1. Hf<sub>5</sub>ZrGa<sub>2</sub>O<sub>2</sub> [Amm2]: HSE theoretical VBM–CBM gap 0.00 eV
2. zirconium titanate [P2<sub>1</sub>], strained +1.12% in shear between [010] and [001]: r²SCAN theoretical VBM–CBM gap 3.07 eV; vs expt.: unstrained ZrTiO4 (alloy, Pbcn): band gap 3.65 eV (diffuse reflectance at room temperature)
3. MgCdC<sub>2</sub>N<sub>4</sub> [R-3m], in the MgZnC<sub>2</sub>N<sub>4</sub> lattice: WC theoretical VBM–CBM gap 2.79 eV
4. Ag<sub>2</sub>AlGaS<sub>4</sub> [I-42m]: r²SCAN theoretical VBM–CBM gap 1.55 eV
5. ReTe<sub>2</sub>Cl<sub>12</sub> [P-1], +2.4% [001] uniaxial strain: evGW0@r²SCAN theoretical VBM–CBM gap 2.90 eV
6. C<sub>6</sub>H<sub>8</sub>Al<sub>2</sub>O<sub>4</sub> [P-1]: rVV10 theoretical VBM–CBM gap 2.80 eV
7. MgSiSe<sub>3</sub> [C2/c]: r²SCAN+rVV10 theoretical VBM–CBM gap 1.87 eV
8. silver metasilicate [P2<sub>1</sub>2<sub>1</sub>2<sub>1</sub>], -1.6% [010] uniaxial strain: HSE theoretical VBM–CBM gap 1.98 eV
9. parkerite-type Pd<sub>3</sub>Bi<sub>2</sub>Se<sub>2</sub>, -0.75% [001] uniaxial strain: r²SCAN theoretical VBM–CBM gap 0.00 eV; vs expt.: unstrained Pd3Bi2Se2 (C2/m): band gap 0 eV (a metal, no gap)
10. Pb<sub>3</sub>Ti<sub>2</sub>O<sub>5</sub>F<sub>4</sub> [I4/mmm]: HSE theoretical VBM–CBM gap 3.05 eV
11. HgPbS<sub>2</sub> [P-4m2]: PBE0 theoretical VBM–CBM gap 1.88 eV
12. C<sub>20</sub>H<sub>12</sub>N<sub>4</sub>NiS<sub>8</sub> [P-1], P = 4 GPa: HISS theoretical VBM–CBM gap 0.00 eV
13. Au<sub>5</sub>Pt [P-62m]: GGA-PBEsol theoretical VBM–CBM gap 0.00 eV
14. NaGdSe<sub>2</sub> [R-3m]: HSEsol theoretical VBM–CBM gap 2.27 eV
15. SeS [P1], at 3 GPa: HSEsol theoretical VBM–CBM gap 1.89 eV
16. AuGaSTe [R3m], in the InGaSTe lattice: r²SCAN+D3(BJ) theoretical VBM–CBM gap 0.00 eV
17. TaV2N3 [R32]: HSE theoretical VBM–CBM gap 0.00 eV
18. Sr3Sc2O7 [I4/mmm], +0.75% biaxial strain in the (001) plane: SOGGA theoretical VBM–CBM gap 0.00 eV
19. Sc<sub>5</sub>Ag<sub>4</sub>Sn [P4/mmm], in the Sc<sub>5</sub>Ag<sub>4</sub>Al lattice: HSE theoretical VBM–CBM gap 0.00 eV
20. SrCuCrS<sub>3</sub> [Cmcm], spin spiral with a rotation angle of 120°: GGA-PBEsol theoretical VBM–CBM gap 0.42 eV
21. ZrTiSnS<sub>6</sub> [R-3], R-3 site ordering, fraction of unlike pairs = 0%: TASK theoretical VBM–CBM gap 1.22 eV
22. TiAgSi<sub>2</sub> [P4/nmm], in the HfAgSi<sub>2</sub> lattice: HSE theoretical VBM–CBM gap 0.00 eV
23. AuPb [P6<sub>3</sub>/mmc], in the AuSn lattice: HISS+SOC theoretical VBM–CBM gap 0.00 eV
24. CdHgV<sub>2</sub>O<sub>6</sub> [P1], P1 site ordering, fraction of unlike pairs = 50%: AM05 theoretical VBM–CBM gap 1.80 eV